First-principles data

(010)-oriented orthorhombic CuGeNO surface (space group Pmc2₁, #26), 13.5 Å film
functional: SOGGA
CBM depth below vacuum: 4.83 eV

(100)-oriented tetragonal Ag₂CuSnSe₄ surface (space group I-4, #82), 5.9 Å film
functional: r2SCAN+D3(BJ)
N(E) within ~0.2 eV of EF: 0.461 states/eV per atom

MgCdZn2Te4 (space group P3m1), (11-20) surface, 4.4 Å film
functional: vdW-DF2
ionization energy: 5.94 eV

orthorhombic HfWTi₂O₈ (space group C222, #21)
functional: HSE06 hybrid DFT
N(E) within ~0.4 eV of EF: 0.109 states/eV per atom
spin polarization near EF: 99.26 %
largest single-site spin moment (m_max): 0.580 Bohr magnetons

orthorhombic Pt₅Zn₃ (space group Cmmm, #65), neutral Zn on the Pt site (ZnPt) (site 1 of 3), 32-atom cell
functional: BEEF-vdW
N(E) within ~0.4 eV of EF: 0.437 states/eV per atom

tetragonal Hf₃TiPd₂ (space group P4mm, #99)
functional: HSE06 hybrid DFT
theoretical electronic band gap: 0.00 eV

L12 TaCo₃ (space group Pm-3m, #221), substitutional Be impurity at the Co site (BeCo), 16.7% Be
functional: TM
N(E) within ~0.4 eV of EF: 0.525 states/eV per atom

triclinic Sn₄Ge₄SeSTe₆ (space group P-1, #2)
functional: SevenNet-0 (machine-learned potential)
V/N: 28.5 Å³ per atom

SrMgAu2Ga2 (space group P-3m1), (10-10) surface, 7.7 Å film
functional: r2SCAN+SOC
remark: doubtful
N(E) within ~0.2 eV of EF: 0.525 states/eV per atom

monoclinic Ga₃Al₅As₈ (space group Cm, #8), neutral As vacancy defect (VAs) (site 6 of 6), 32-atom cell
functional: HSEsol
theoretical largest gap near EF: 0.820 eV
theoretical gap between the highest occupied and lowest unoccupied levels: 0.000 eV

orthorhombic Sr₃CaPd₄Ag₄ (space group Pmm2, #25)
functional: PET-OMat-S (machine-learned potential)
formation energy: -0.48 eV atom⁻¹

(11-20)-oriented trigonal CuZnOS surface (space group P3m1, #156), 8.3 Å film
functional: r2SCAN meta-GGA
theoretical electronic band gap: 0.00 eV

tetragonal SnC₆Si (space group I-4, #82)
functional: GFN1-xTB (tight binding)
theoretical electronic band gap: 1.35 eV

monoclinic Rh₂PdPtO₄ (space group P2/m, #10)
functional: r2SCAN-L
N(E) within ~0.4 eV of EF: 0.204 states/eV per atom

triclinic AgZnGaTe₃ (space group P1, #1)
functional: r2SCAN meta-GGA
me*: 0.08 mₑ

paramontroseite VO₂ (space group Pnma, #62), substitutional Cl impurity at the O site (Cl_O) (site 1 of 2), 1 in 16
functional: r2SCAN+rVV10
N(E) within ~0.4 eV of EF: 0.397 states/eV per atom
spin polarization near EF: 99.77 %
total spin magnetic moment of the cell: 9 Bohr magnetons
largest single-site spin moment (m_max): 1.361 Bohr magnetons

Co3Se4O10Cl2 (space group C2/m), neutral Se vacancy, 38-atom cell
functional: r2SCAN meta-GGA
total spin magnetic moment of the cell: 20 Bohr magnetons
largest single-site spin moment (m_max): 2.828 Bohr magnetons

tetragonal TiS₂ (space group I4₁/amd, #141), substitutional Sb impurity at the Ti site (SbTi), 1 in 8
functional: LDA+SOC
ΔE_sub: 3.90 eV

Ta5VC3 (space group P3m1), neutral Ta vacancy (site 2 of 5), 36-atom cell
functional: r2SCAN meta-GGA
N(E) within ~0.4 eV of EF: 0.356 states/eV per atom

AuAl (space group Cmcm)
functional: vdW-DF-C09
N(E) within ~0.4 eV of EF: 0.252 states/eV per atom

tetragonal Ti₂PtNi₂ (space group P4/mbm, #127)
functional: PET-OMat-S (machine-learned potential)
formation energy: -0.64 eV atom⁻¹

CsRbTlSb (space group Imm2)
functional: optB88-vdW
remark: doubtful: it includes the strain energy of another functional's geometry
formation energy: -0.38 eV atom⁻¹

tetragonal Mg₂YPd₅ (space group I4/mmm, #139), substitutional Cd impurity at the Mg site (CdMg), 1 in 8
functional: r2SCAN+SOC
N(E) within ~0.4 eV of EF: 0.323 states/eV per atom

(010)-oriented monoclinic MgPd₃P surface (space group P2₁/m, #11), 3.9 Å film
functional: PET-MAD-S 1.6 (machine-learned potential)
surface energy per unit area: 1.05 J/m²

monoclinic NbTi₅C₆ (space group P2/m, #10), substitutional N impurity at the C site (NC) (site 2 of 4), 1 in 24
functional: WC
N(E) within ~0.4 eV of EF: 0.239 states/eV per atom

tetragonal NaAlH₄ (space group I4₁/a, #88)
functional: r2SCAN meta-GGA
V/N: 11.3 Å³ per atom
expt.: volume = 11.92 Å³/atom (diffraction)

tetragonal PbTiO₃, substitutional Au impurity at the Ti site (AuTi), 1 in 8
functional: HSE06 hybrid DFT
lattice constant a: 3.816 Å
lattice constant c: 4.740 Å
mean distance between the dopant and its 5 nearest neighbours: 2.052 Å
change in cell volume per atom: 1.732 %

(110)-oriented tetragonal SrMg₂Y surface (space group P4/mmm, #123), 11.1 Å film
functional: DFT-LDA
N(E) within ~0.2 eV of EF: 1.099 states/eV per atom

tetragonal NbPt₆Ga (space group P4/mmm, #123), neutral Ga vacancy defect (VGa), 32-atom cell
functional: HSE06 hybrid DFT
N(E) within ~0.4 eV of EF: 0.372 states/eV per atom

trigonal Fe₆Ga₂B (space group P31m, #157), substitutional Cd impurity at the Ga site (CdGa), 1 in 6
functional: r2SCAN meta-GGA
lattice constant a: 6.515 Å
lattice constant c: 2.911 Å
mean distance between the dopant and its 9 nearest neighbours: 2.621 Å
change in cell volume per atom: 2.462 %

tetragonal LaScAl₂ (space group P4/mmm, #123), substitutional Zn impurity at the Al site (ZnAl), 25% Zn
functional: DFT-LDA
N(E) within ~0.4 eV of EF: 0.701 states/eV per atom

(11-20)-oriented rhombohedral In₄GaTe₃Se₂ surface (space group R-3m, #166), 8.4 Å film
functional: r2SCAN meta-GGA
nearest-neighbor distance averaged over all atoms: 2.783 Å
slab thickness d between the centres of the outermost atoms: 7.062 Å
shortest interatomic distance: 2.680 Å